First-principles data

Crystal  Space group  Functional  Result  experiment
tetragonal Al1 Cu1 Ni2  I-4m2  BEEF-vdW  density of electronic states g(E) within roughly 0.2 eV on either side of the Fermi level 0.532 states/eV per atom; mean carrier speed at the Fermi energy 4.808 10⁵ m/s; direction-averaged Drude plasma frequency 5.450 eV; Drude plasma frequency for light polarized in the basal plane 4.824 eV; ω_p ∥ c 6.524 eV; ρ_0λ averaged over transport directions 8.988 10⁻¹⁶ Ω m²  -
BaNiGe  Pnma  SevenNet-0 (machine-learned potential)  volume 26.4 Å^3/atom  volume 25.03 Å³/atom (293 K, diffraction)